Calculated properties

Q: What does PBE give for Ge₂PbSi [Cm, no. 8]?
A: The heat of formation is 0.19 eV/atom.

Task: estimate the PBEsol result for a molybdenum substitutional on rhenium in hexagonal rhenium diboride (12.5% Mo-doped).
Answer: density of electronic states g(E) within roughly 0.4 eV on either side of the Fermi level 0.231 states/eV per atom

Q: What does LDA give for the (110) B2 CoFe surface (t_film = 12.1 Å)?
A: The magnetization M is 2.22 μB/atom.

Q: What does PET-MAD-S 1.6 (machine-learned potential) give for Cd₁₀SSeTe₈ [Cm, no. 8]?
A: The compression modulus is 40 GPa.

Q: What does PBEsol give for AlIn₃P₄ [Cm, no. 8]?
A: The calculated lowest direct bandgap is 0.872 eV.
When AlIn3P4 (alloy, P63mc) is measured, the band gap is 2.05 eV (nanostructure, 300 K, cathodoluminescence).

Q: What does PBEsol give for the (11-20) surface of TaNbC2 [P-6m2] (9.1 Å film)?
A: The density of electronic states g(E) within roughly 0.2 eV on either side of the Fermi level is 0.567 states/eV per atom.

Task: estimate the PBE result for VRuN [I-4m2].
Answer: a-axis lattice constant 4.044 angstrom, unit-cell parameter c 8.087 angstrom, D_calc 8.336 g/cm³, nearest-neighbor distance averaged over all atoms 1.996 angstrom and closest atom–atom distance 1.967 angstrom

Q: What does PBEsol give for Mg3Si2GeN3P3 [P31m]?
A: The shear sound speed (polycrystalline) is 3.834 km/s and the elastic Debye temperature θD is 504.8 K.

Q: What does PBE give for the (010) Co₂Si₂TiV surface [P2₁/m, no. 11] (t_film = 3.6 Å)?
A: The work function is 4.63 eV.

Task: estimate the PBEsol result for the (11-20) surface of SrInAl2Sb [P3m1] (9.0 Å film).
Answer: calculated VBM–CBM gap 0.00 eV

Q: What does PBEsol give for Al substituting for Ge in GeSiO4 [P-421m] (1 in 4)?
A: The a-axis lattice constant is 4.297 angstrom, the unit-cell parameter c is 5.571 angstrom, the mean distance between the dopant and its 6 nearest neighbours is 1.883 angstrom and the volumetric strain based on volume per atom is -0.508 %.

Q: What does r²SCAN+D3(BJ)-ATM give for a neutral sulfur interstitial in Br₂Mo₂S [Cmcm, no. 63] (30-atom supercell, referenced to the pure elements)?
A: The E_form is 1.06 eV.

Q: What does PBEsol give for the (010) surface of B4N3P [Cm] (3.9 Å film)?
A: The ionization potential is 5.39 eV.

Task: estimate the MACE-MPA-0 (machine-learned potential) result for a manganese substitutional on titanium in C₂TaTi [P4/mmm, no. 123] (1/8 substitution).
Answer: substitution energy E_sub 2.88 eV

Q: What does PBE give for Al₅AsGa₃Sb₇ [P1, no. 1]?
A: The heat of formation is -0.18 eV/atom.

Task: estimate the PBEsol result for a silicon substitutional on gallium in CuAu-type GaInP₂ (25% Si-doped).
Answer: a-axis lattice constant 4.000 angstrom, unit-cell parameter c 5.624 angstrom, mean distance between the dopant and its 4 nearest neighbours 2.318 angstrom and volumetric strain based on volume per atom -0.427 %

Q: What does HSE03 give for the (010) surface of AgAlSSe [Cc] (8.3 Å film)?
A: The calculated VBM–CBM gap is 2.54 eV.

Q: What does HSE06@PBE give for a sheet of GaTe?
A: The EA is 3.46 eV.

Q: What does SevenNet-0 (machine-learned potential) give for the (110) surface of L10 FeNi [P4/mmm] (5.2 Å film)?
A: The specific surface energy is 2.12 J m-2.

Q: What does PET-OMAD-S (machine-learned potential) give for GaInS₃ [R3c, no. 161]?
A: The volume per atom is 19.9 Å^3/atom.

Q: What does PBEsol give for the (0001) face of ecandrewsite (zinc metatitanate) (t_film = 9.2 Å)?
A: The specific surface energy is 0.62 J m-2.

Task: estimate the PW91 result for the (001) titanium mononitride surface (t_film = 4.2 Å).
Answer: density of electronic states g(E) within roughly 0.2 eV on either side of the Fermi level 0.533 states/eV per atom

Task: estimate the PBEsol result for the (110) AlN₂Sc surface [P4/mmm, no. 123] (t_film = 4.3 Å).
Answer: EA 2.46 eV

Q: What does PBE give for rhombohedral perovskite lanthanum aluminum oxide?
A: The a-axis lattice constant is 5.411 angstrom, the unit-cell parameter c is 13.19 angstrom, the D_calc is 6.373 g/cm³, the nearest-neighbor distance averaged over all atoms is 2.036 angstrom and the closest atom–atom distance is 1.922 angstrom.
In experiments on it, a = 3.78 Å (perovskite) and the density is 6.51 g/cm³ (rhombohedral perovskite).